HSE03 predicts that CrPtPd6 (space group P4/mmm) has a magnetic moment per atom of 0.28 Bohr magnetons per atom.

HSE06 hybrid DFT predicts that uranium palladium silicide (UPd2Si2) (space group I4/mmm) (+3.6% biaxial strain in the (001) plane) has a magnetic moment per atom of 0.00 Bohr magnetons per atom.

MVS gives NbIr2Fe intermetallic (space group Cmcm) a magnetic moment per atom of 0.57 Bohr magnetons per atom.

DFT-LDA predicts that MnAlSn (space group P4/nmm) (spins up-down-up-down) has a magnetic moment per atom of 0.00 Bohr magnetons per atom.

AM05 gives iron boride (FeB) (space group Pnma) a magnetic moment per atom of 0.55 Bohr magnetons per atom. In the lab, FeB (Pnma) shows a saturation moment per atom of 0.55 μB (beta-FeB type, 4 K, magnetometry).

DFT (PBEsol) gives Gadox (Gd2O2S) (+1.5% biaxial strain in the (11-20) plane) a magnetic moment per atom of 2.80 Bohr magnetons per atom.

vdW-DF predicts that MnNi6Hg intermetallic (space group P4/mmm) has a magnetic moment per atom of 0.71 Bohr magnetons per atom.

DFT (PBEsol) predicts that D019 Fe3Ga has a magnetic moment per atom of 1.60 Bohr magnetons per atom.

HSE06 hybrid DFT gives indium zinc vanadium fluoride (InZnVF6) (space group P312) (spins alternating (10-10) planes) a magnetic moment per atom of 0.00 Bohr magnetons per atom.

MS0 gives uranium iron silicide (UFe4Si4) (space group I4/m) (+1.2% biaxial strain in the (001) plane) (remark: not the ground state) a magnetic moment per atom of 0.25 Bohr magnetons per atom.

r²SCAN+D3(BJ) predicts that C8H5NiS5 (space group P21) (at 1.5 GPa) has a magnetic moment per atom of 0.05 Bohr magnetons per atom.

DFT-LDA gives thallium copper nickel chloride (Tl2CuNiCl6) (space group P-3m1) a magnetic moment per atom of 0.10 Bohr magnetons per atom.

DFT (PBEsol) predicts that Mn2Fe3Al4 (space group P-3m1) (at 8 GPa) has a magnetic moment per atom of 0.66 Bohr magnetons per atom.

HSE06 hybrid DFT predicts that barium manganese selenide (Ba2MnSe4) (space group Fmmm) (remark: not the ground state) has a magnetic moment per atom of 0.00 Bohr magnetons per atom.

TASK predicts that Fe2Co3 intermetallic (space group P3m1) (-1% uniaxial strain along [0001]) has a magnetic moment per atom of 2.19 Bohr magnetons per atom.

PBEsol+SOC gives MnPtFe6 intermetallic (space group P-6m2) a magnetic moment per atom of 2.48 Bohr magnetons per atom.

r2SCAN meta-GGA predicts that Li6NiOF6 (space group I4/mmm) has a magnetic moment per atom of 0.00 Bohr magnetons per atom.

MVS gives Co2AuSn intermetallic (space group P4/mmm) (+1% biaxial strain in the (100) plane) a magnetic moment per atom of 0.65 Bohr magnetons per atom.

PBEsol+SOC gives copper manganese sulfide (CuMnS2) (space group P63/mmc) (on the lattice of CuCoS2) a magnetic moment per atom of 0.50 Bohr magnetons per atom.

WC gives CuAl2-type FeGe2 (+1.5% uniaxial strain along [001]) a magnetic moment per atom of 0.40 Bohr magnetons per atom.

r²SCAN+rVV10 gives C8H32B6CrO2 (space group P21/c) (at 3 GPa) (remark: not the ground state; doubtful: the run may have ended in a false, metastable or unconverged electronic or spin state) a magnetic moment per atom of 0.04 Bohr magnetons per atom.

DFT (PBEsol) gives Pd6NiBi intermetallic (space group P4/mmm) (+1% uniaxial strain along [001]) a magnetic moment per atom of 0.16 Bohr magnetons per atom.

HSE06 hybrid DFT predicts that MnCo2B4 (space group Immm) (spins parallel) has a magnetic moment per atom of 0.49 Bohr magnetons per atom.

DFT-LDA gives Pd2FeCo intermetallic (space group Imm2) (on the lattice of Mn2FeCo) a magnetic moment per atom of 0.96 Bohr magnetons per atom.

HSE06 hybrid DFT predicts that HfFe2 (space group Fd-3m) (spins tetrahedral) has a magnetic moment per atom of 0.00 Bohr magnetons per atom. When HfFe2 (MgCu2 type, Fd-3m) is measured, the saturation moment per atom is 0.973 μB.

HLE17 predicts that FeIr3Ga2 intermetallic (space group P4/mmm) (+2% biaxial strain in the (110) plane) has a magnetic moment per atom of 0.69 Bohr magnetons per atom.

HSE06 hybrid DFT gives manganese telluride (MnTe5) (space group Cmmm) (remark: not the ground state) a magnetic moment per atom of 0.70 Bohr magnetons per atom.

TASK predicts that LiFeHfTiO6 (space group R3) has a magnetic moment per atom of 0.50 Bohr magnetons per atom.

r2SCAN meta-GGA gives Ba2FeTaO6 (space group P4/mmm) (-1.6% biaxial strain in the (001) plane) (remark: not the ground state) a magnetic moment per atom of 0.46 Bohr magnetons per atom.

r2SCAN meta-GGA predicts that Fe5Co6Pb intermetallic (space group Immm) (on the lattice of Fe5Co6Ga) has a magnetic moment per atom of 2.10 Bohr magnetons per atom.

r²SCAN+rVV10 predicts that MnSe5F (space group P1) has a magnetic moment per atom of 0.69 Bohr magnetons per atom.

PBEsol+U gives lanthanum gadolinium selenide (La6GdSe8) (space group Fm-3m) a magnetic moment per atom of 0.49 Bohr magnetons per atom.